Calculated properties

Experiment gives Mn (P4132) a band gap of 0 eV (a metal, no gap). r2SCAN gives Mn in Pm-3n a calculated E<sub>gap</sub> of 0.0 eV.
HSEsol predicts that ScHSSe in Cmc21 has a calculated E<sub>gap</sub> of 1.8 eV.
HSE06+D3 predicts that Lu2In2SeS5 in Cm has a calculated E<sub>gap</sub> of 1.6 eV.
HSE06+D3(BJ) predicts that TaNbS<sub>4</sub> in R3m has a calculated E<sub>gap</sub> of 0.0 eV.
r2SCAN gives Ta<sub>3</sub>Mo<sub>4</sub> in I4mm a calculated E<sub>gap</sub> of 0.0 eV.
HSE06 gives MnSO<sub>4</sub> in Cmcm (+4.5% shear strain between [010] and [100]) a calculated E<sub>gap</sub> of 4.8 eV.
vdW-DF3-opt2 predicts that Al<sub>4</sub>BN<sub>4</sub>P in R3m has a calculated E<sub>gap</sub> of 0.0 eV.
HSE06 gives InCuTiCl<sub>6</sub> in P312 a calculated E<sub>gap</sub> of 1.4 eV.
GW (G₀W₀@r2SCAN) gives YGa<sub>3</sub>B<sub>4</sub>O<sub>12</sub> in R32 (at 16 GPa) a calculated E<sub>gap</sub> of 7.9 eV.
BEEF-vdW predicts that Ti<sub>3</sub>Rh<sub>5</sub>Al<sub>4</sub> in Pmm2 has a calculated E<sub>gap</sub> of 0.0 eV.
HSE06+D3 gives C<sub>6</sub>H<sub>3</sub>Cl<sub>3</sub> in C2/c (at 3 GPa) a calculated E<sub>gap</sub> of 4.3 eV.
r2SCAN gives BaCaSb in P4/nmm a calculated E<sub>gap</sub> of 0.0 eV.
PBE0 gives CuAg3Cd2Ge2S2Te6 in P1 a calculated E<sub>gap</sub> of 1.3 eV.
HSE06+D3(BJ) gives HgN6 in P21/c a calculated E<sub>gap</sub> of 3.4 eV.
MS-B86bl predicts that VW<sub>3</sub> in Immm (-2.4% biaxial strain in the (010) plane, other dimensions held) has a calculated E<sub>gap</sub> of 0.0 eV.
WC gives ScPdNiGa in F-43m a calculated E<sub>gap</sub> of 0.0 eV.